First-principles data

We ran LAK on GeSi$_{11}$ in P3m1 (remark: doubtful: it includes the strain energy of another functional's geometry) and found that its formation enthalpy is 0.03 eV/atom.
We ran LDA on ordered InSe$_{0.75}$S$_{0.25}$ in P3m1 (remark: doubtful: it includes the strain energy of another functional's geometry) and found that its formation enthalpy is -0.50 eV/atom.
We ran PET-MAD-S 1.6 (machine-learned potential) on In$_{2}$BPSb$_{2}$ in C2/m and found that its formation enthalpy is 0.20 eV/atom.
When TeO$_{2}$ in P2$_{1}$2$_{1}$2$_{1}$ is calculated with PBE+D3(BJ) (remark: doubtful: it includes the strain energy of another functional's geometry), the formation enthalpy is -1.08 eV/atom. In the lab, TeO2 (P43212) shows a formation enthalpy of -322.7 kJ/mol, or -1.115 eV/atom (298.15 K).
When Si$_{2}$Al$_{3}$ in Immm is calculated with PBEsol, the formation enthalpy is 0.13 eV/atom.
When Ge$_{2}$SbGaTe$_{5}$ in P3m1 is calculated with PET-OMAD-S (machine-learned potential) (remark: doubtful: it includes the strain energy of another functional's geometry), the formation enthalpy is -0.13 eV/atom.
We ran SevenNet-l3i5 (machine-learned potential) on ZnSiN$_{2}$ in P3m1 and found that its formation enthalpy is -0.50 eV/atom.
When an ultrathin sheet of GeSb$_{2}$Se$_{2}$Te$_{2}$ is calculated with rev-vdW-DF2 (remark: doubtful: it includes the strain energy of another functional's geometry), the formation enthalpy is -0.14 eV/atom.